{"formula": "ordered Cd₀.₇₅Hg₀.₂₅S₀.₇₅Se₀.₂₅", "sg": "P3m1", "xc": "PET-OMat-S (machine-learned potential)", "cell volume per atom [Å³/atom]": 27.3}
{"formula": "PtZrS₄", "sg": "P2/c", "case": "under 4 GPa pressure", "xc": "PET-OMAD-S+D3(BJ) (machine-learned potential)", "cell volume per atom [Å³/atom]": 17.5}
{"formula": "ReCrO4", "sg": "Immm", "case": "+0.75% uniaxial strain along [001]", "experiment": "unstrained ReCrO4 (C2/m): volume 10.23 Å³/atom (diffraction)", "xc": "GGA-PBE", "cell volume per atom [Å³/atom]": 10.6}
{"formula": "GaInO₃", "sg": "C2/m", "experiment": "GaInO3 (P63/mmc): volume 11.42 Å³/atom (diffraction)", "xc": "SevenNet-0 (machine-learned potential)", "cell volume per atom [Å³/atom]": 12.1}
{"formula": "ZnCdMgO₃", "sg": "P2₁", "case": "(001) biaxial strain, ε = -1.5%", "xc": "r²SCAN", "cell volume per atom [Å³/atom]": 13.0}
{"formula": "Ti₂LaNaO₆", "sg": "I4̄2m", "case": "(100) biaxial strain, ε = +2.4%", "xc": "GGA-PBE", "cell volume per atom [Å³/atom]": 12.1}
{"formula": "CaSrAsI", "sg": "Pmm2", "case": "(001) biaxial strain, ε = +1%", "xc": "LAK", "cell volume per atom [Å³/atom]": 45.5}
{"formula": "Sc2TiSiO7", "sg": "Cm", "xc": "rigid-ion Morse (force field)", "cell volume per atom [Å³/atom]": 12.5}
{"formula": "CuAl", "sg": "Cmmm", "experiment": "CuAl (C2/m): volume 14.03 Å³/atom (diffraction)", "xc": "GGA-PBEsol", "cell volume per atom [Å³/atom]": 13.4}
{"formula": "BrF₃", "sg": "Cmc2₁", "case": "(001) biaxial strain, ε = -0.5%", "experiment": "unstrained BrF3 (Cmc21): volume 16.07 Å³/atom (diffraction)", "xc": "vdW-DF-C09", "remark": "doubtful: it relaxed to a cell whose proportions differ from the given one's by over 8%", "cell volume per atom [Å³/atom]": 14.7}
{"formula": "fcc PtH", "xc": "AM05", "cell volume per atom [Å³/atom]": 8.9}
{"formula": "CsCl-type ZnY", "experiment": "volume 22.90 Å³/atom (diffraction)", "xc": "SevenNet-0 (machine-learned potential)", "cell volume per atom [Å³/atom]": 23.0}